DFT results

Within HSE06, O11 Sr4 V4 (space group Pm) is found to have a computed E_gap of 1.60 eV.
Sr2Ti6O11N2 (space group Cm) was studied in r²SCAN, where its computed E_gap equals 2.62 eV.
Ge2 O8 Pa1 Tm1 (space group I-4m2) was studied in HSE06 (remark: 4f levels left out), where its computed E_gap equals 5.04 eV.
Within HSE06, Li3TbHo2Se6 (space group C2/m) (remark: 4f levels left out) is found to have a computed E_gap of 2.36 eV.
Gd2 Mn2 O5 S2 (space group I4/mmm) was studied in HSE06, where its computed E_gap equals 0.29 eV.
Within HSE06, Ce1 Na2 Pu1 Te4 (space group P2/m) is found to have a computed E_gap of 1.76 eV.
Within HSE06, H2 I1 La1 (space group P-3m1) is found to have a computed E_gap of 2.90 eV.
Ag1 Cl6 Na1 Sr2 (space group R3) was studied in HSE06, where its computed E_gap equals 5.07 eV.
SrAu2Se2 (space group I41/amd) was studied in HSE06, where its computed E_gap equals 2.27 eV.
Within r2SCAN+U, Co1 O6 Sb2 (space group P321) is found to have a computed E_gap of 0.38 eV. As measured, Co1 O6 Sb2 (P42/mnm) has an optical gap of 1.82 eV (powder, UV-visible spectroscopy).
Ag1 Au1 Ge2 La2 (space group P-6m2) was studied in r²SCAN, where its computed E_gap equals 0.00 eV.
monoclinic BaMo2TeO9 was studied in HSE06, where its computed E_gap equals 4.09 eV.
Within HSE06, La2 Ni1 O8 Pu1 (space group P-1) is found to have a computed E_gap of 2.23 eV.
Ba2 In1 Zn6 (space group P-3m1) was studied in r²SCAN, where its computed E_gap equals 0.00 eV.
Ge1 N4 Sr1 Y2 (space group Cmcm) was studied in HSE06, where its computed E_gap equals 2.11 eV.
Within HSE06, Cl5 F1 Rb2 Ti1 (space group I4mm) is found to have a computed E_gap of 3.42 eV.